{"compound": "MgGeN₂", "space_group": "R3m", "system": "(0001)-plane biaxial strain: +1.5%", "method": "PBEsol", "lattice constant a [Å]": 3.248, "lattice constant c [Å]": 16.10, "density [g/cm³]": 4.230, "mean distance to the nearest neighbour [Å]": 1.888, "shortest distance from Mg to its first shell of neighbours [Å]": 2.009, "longest distance from Mg to its first shell of neighbours [Å]": 2.143, "measured": "unstrained MgGeN2 (Pna21): density 4.41 g/cm³ (X-ray density, X-ray powder diffraction)"}
{"compound": "HfVO4", "space_group": "P-421m", "system": "-2% biaxial strain in the (001) plane", "method": "PBEsol", "lattice constant a [Å]": 4.590, "lattice constant c [Å]": 6.181, "density [g/cm³]": 7.485, "mean distance to the nearest neighbour [Å]": 1.933, "shortest distance from Hf to its first shell of neighbours [Å]": 2.020, "longest distance from Hf to its first shell of neighbours [Å]": 2.107}
{"compound": "Ba₂SrTi₃O₉", "space_group": "Cmmm", "system": "(001)-plane biaxial strain: +3%", "method": "PBEsol", "lattice constant a [Å]": 5.759, "lattice constant b [Å]": 17.25, "lattice constant c [Å]": 3.877, "density [g/cm³]": 5.602, "mean distance to the nearest neighbour [Å]": 2.147, "shortest distance from O to its first shell of neighbours [Å]": 1.939}
{"compound": "MnCu2SiO5", "space_group": "P4/nmm", "method": "PBE+U", "lattice constant a [Å]": 6.867, "lattice constant c [Å]": 4.188}
{"compound": "Fe6Cd4SbO12", "space_group": "Fmm2", "method": "PBE+U", "lattice constant a [Å]": 13.19, "lattice constant b [Å]": 13.25, "lattice constant c [Å]": 9.513}
{"compound": "Ba₂CdSnH₈", "space_group": "P4mm", "system": "(001)-plane biaxial strain: -1%", "method": "PBE+D3(BJ)", "lattice constant a [Å]": 4.101, "lattice constant c [Å]": 10.26, "density [g/cm³]": 4.944, "mean distance to the nearest neighbour [Å]": 2.194, "shortest distance from Ba to its first shell of neighbours [Å]": 2.546, "longest distance from Ba to its first shell of neighbours [Å]": 2.981}
{"compound": "GeO2", "space_group": "P6222", "system": "at 6 GPa", "method": "LDA", "lattice constant a [Å]": 5.119, "density [g/cm³]": 3.877, "measured": "GeO2 (phase not stated) at ambient pressure: density 4.25 g/cm³"}
{"compound": "ordered PbZr₀.₅Ti₀.₅O₃", "space_group": "Pmm2", "method": "PBE", "lattice constant a [Å]": 4.066, "lattice constant b [Å]": 5.776, "lattice constant c [Å]": 5.943, "density [g/cm³]": 7.727, "mean distance to the nearest neighbour [Å]": 2.050, "shortest distance from Pb to its first shell of neighbours [Å]": 2.369}
{"compound": "ordered Ge₀.₂₅Si₀.₇₅O₂", "space_group": "C2", "system": "uniaxial strain ε = +2.4% along [010]", "method": "PBEsol", "lattice constant a [Å]": 7.108, "lattice constant b [Å]": 7.281, "lattice constant c [Å]": 7.024, "density [g/cm³]": 2.603, "mean distance to the nearest neighbour [Å]": 1.633, "shortest distance from O to its first shell of neighbours [Å]": 1.619}
{"compound": "ordered Mg₀.₇₅Zn₀.₂₅O", "space_group": "R3̄m", "system": "under 3 GPa pressure", "method": "PBEsol", "lattice constant a [Å]": 2.974, "lattice constant c [Å]": 29.05, "density [g/cm³]": 4.527, "mean distance to the nearest neighbour [Å]": 2.094, "shortest distance from Mg to its first shell of neighbours [Å]": 2.082, "longest distance from Mg to its first shell of neighbours [Å]": 2.099}
{"compound": "Cr₃O", "space_group": "P3̄1c", "method": "PBEsol", "lattice constant a [Å]": 4.541, "lattice constant c [Å]": 8.904, "density [g/cm³]": 7.184, "mean distance to the nearest neighbour [Å]": 1.981, "shortest distance from O to its first shell of neighbours [Å]": 1.978, "longest distance from O to its first shell of neighbours [Å]": 2.001}
{"compound": "GeTe", "system": "two-dimensional structure", "method": "LDA", "lattice constant a [Å]": 3.940, "mean distance to the nearest neighbour [Å]": 2.720, "height between the outermost atoms [Å]": 3.378}
{"compound": "Ru₄Rh", "space_group": "I4/mmm", "method": "PBE", "lattice constant a [Å]": 2.692, "lattice constant c [Å]": 19.13, "density [g/cm³]": 12.15, "mean distance to the nearest neighbour [Å]": 2.662}
{"compound": "ordered Hf₀.₄Zr₀.₆O₂", "space_group": "I4/mmm", "method": "PBE", "lattice constant a [Å]": 3.606, "lattice constant c [Å]": 25.50, "density [g/cm³]": 7.919, "mean distance to the nearest neighbour [Å]": 2.205, "shortest distance from O to its first shell of neighbours [Å]": 2.201, "longest distance from O to its first shell of neighbours [Å]": 2.214}
{"compound": "Fe₃PtPd₄Ni₄", "space_group": "Pmm2", "method": "PBE", "lattice constant a [Å]": 3.735, "lattice constant b [Å]": 3.790, "lattice constant c [Å]": 11.17, "density [g/cm³]": 10.74, "mean distance to the nearest neighbour [Å]": 2.585, "shortest distance from Pd to its first shell of neighbours [Å]": 2.632}
{"compound": "LuCu₄Al₈", "space_group": "I4/mmm", "method": "r²SCAN", "lattice constant a [Å]": 8.711, "lattice constant c [Å]": 5.059, "density [g/cm³]": 5.581, "mean distance to the nearest neighbour [Å]": 2.607}
{"compound": "BiSbO₄", "space_group": "P2₁/c", "system": "(001)-plane biaxial strain: -3%", "method": "PBEsol", "lattice constant a [Å]": 5.570, "lattice constant b [Å]": 8.323, "lattice constant c [Å]": 7.898, "density [g/cm³]": 7.570, "mean distance to the nearest neighbour [Å]": 2.013, "shortest distance from O to its first shell of neighbours [Å]": 1.909}
{"compound": "Ti₃WIrCu₅", "space_group": "Amm2", "system": "under 8 GPa pressure", "method": "r²SCAN", "lattice constant a [Å]": 4.334, "lattice constant b [Å]": 4.316, "lattice constant c [Å]": 14.10, "density [g/cm³]": 10.54, "mean distance to the nearest neighbour [Å]": 2.541, "shortest distance from Cu to its first shell of neighbours [Å]": 2.466}
{"compound": "WAl₄", "space_group": "Cm", "method": "PBE", "lattice constant a [Å]": 5.278, "lattice constant b [Å]": 17.82, "lattice constant c [Å]": 5.243, "density [g/cm³]": 5.985, "mean distance to the nearest neighbour [Å]": 2.627, "β of the conventional cell [°]": 99.97, "measured": "density 6.04 g/cm³ (X-ray)"}
{"compound": "ordered InSe₀.₇₅S₀.₂₅", "space_group": "R3m", "system": "(0001)-plane biaxial strain: -1.6%", "method": "PBE+D3(BJ)", "lattice constant a [Å]": 3.959, "lattice constant c [Å]": 49.55, "density [g/cm³]": 5.395, "mean distance to the nearest neighbour [Å]": 2.620, "shortest distance from S to its first shell of neighbours [Å]": 2.554, "longest distance from S to its first shell of neighbours [Å]": 2.554}
{"compound": "Ta₁₁Nb₂Cr₆Fe₇", "space_group": "R3̄m", "method": "PBE", "lattice constant a [Å]": 4.914, "lattice constant c [Å]": 55.03}
{"compound": "PbZnO₂", "space_group": "P3m1", "system": "under 0.5 GPa pressure", "method": "PBE", "lattice constant a [Å]": 3.456, "lattice constant c [Å]": 6.402, "density [g/cm³]": 7.638, "mean distance to the nearest neighbour [Å]": 2.114, "mean distance from the Pb site to its 4 nearest neighbours [Å]": 2.421}
{"compound": "CoNiSi₂", "space_group": "Pmc2₁", "method": "PBE", "lattice constant a [Å]": 3.128, "lattice constant b [Å]": 5.829, "lattice constant c [Å]": 5.246, "density [g/cm³]": 6.035, "mean distance to the nearest neighbour [Å]": 2.279, "shortest distance from Ni to its first shell of neighbours [Å]": 2.301}
{"compound": "PbZnTe₂", "space_group": "P6̄m2", "system": "under 0.5 GPa pressure", "method": "PBE+D3(BJ)", "lattice constant a [Å]": 4.304, "lattice constant c [Å]": 17.59, "density [g/cm³]": 6.213, "mean distance to the nearest neighbour [Å]": 2.784, "shortest distance from Zn to its first shell of neighbours [Å]": 2.562, "longest distance from Zn to its first shell of neighbours [Å]": 2.562}
{"compound": "B2 YRh", "system": "under 8 GPa pressure", "method": "PBE", "lattice constant a [Å]": 3.361, "density [g/cm³]": 8.386, "mean distance to the nearest neighbour [Å]": 2.911, "shortest distance from Y to its first shell of neighbours [Å]": 2.911, "longest distance from Y to its first shell of neighbours [Å]": 2.911, "change in volume [%]": -6.205, "measured": "YRh (CsCl type, Pm-3m) at ambient pressure: a = 3.41 Å (298 K)"}
{"compound": "YZn3CoO6", "space_group": "R3m", "method": "PBE+U", "lattice constant a [Å]": 3.421, "lattice constant c [Å]": 40.69}
{"compound": "MoGe2", "space_group": "Pnma", "method": "r²SCAN", "lattice constant a [Å]": 6.352, "lattice constant b [Å]": 3.461, "lattice constant c [Å]": 8.579, "density [g/cm³]": 8.496, "mean distance to the nearest neighbour [Å]": 2.592, "shortest distance from Ge to its first shell of neighbours [Å]": 2.535, "measured": "a = 6.343, b = 3.451, c = 8.582 Å (diffraction, on the paper's own axes); MoGe2 (β, MoSi2 type, I4/mmm): density 8.91 g/cm³ (X-ray)"}
{"compound": "Bi2O3", "space_group": "Fd-3m", "method": "r2SCAN+D3(BJ)", "remark": "doubtful", "lattice constant a [Å]": 11.19}
{"compound": "K₃TaO₈", "space_group": "I4̄2m", "method": "r²SCAN", "lattice constant a [Å]": 6.812, "lattice constant c [Å]": 7.767, "density [g/cm³]": 3.928, "mean distance to the nearest neighbour [Å]": 1.838, "shortest distance from K to its first shell of neighbours [Å]": 2.672, "longest distance from K to its first shell of neighbours [Å]": 2.772, "measured": "a = 6.79, c = 7.9 Å (K3CrO8 type)"}
{"compound": "WCr₃O₁₂", "space_group": "Pm", "system": "(001)-plane biaxial strain: +2.4%", "method": "rev-vdW-DF2", "lattice constant a [Å]": 4.140, "lattice constant b [Å]": 3.606, "lattice constant c [Å]": 13.05, "density [g/cm³]": 4.531, "mean distance to the nearest neighbour [Å]": 1.693, "shortest distance from Cr to its first shell of neighbours [Å]": 1.576}
{"compound": "Ti₆Co₃Al₇", "space_group": "Pmm2", "method": "PBE", "lattice constant a [Å]": 3.785, "lattice constant b [Å]": 3.985, "lattice constant c [Å]": 15.63, "density [g/cm³]": 4.599, "mean distance to the nearest neighbour [Å]": 2.655, "shortest distance from Co to its first shell of neighbours [Å]": 2.538}
{"compound": "MnCoNi₂", "space_group": "Pmmm", "method": "PBE", "lattice constant a [Å]": 2.556, "lattice constant b [Å]": 3.549, "lattice constant c [Å]": 5.053, "density [g/cm³]": 8.378, "mean distance to the nearest neighbour [Å]": 2.481, "shortest distance from Co to its first shell of neighbours [Å]": 2.506}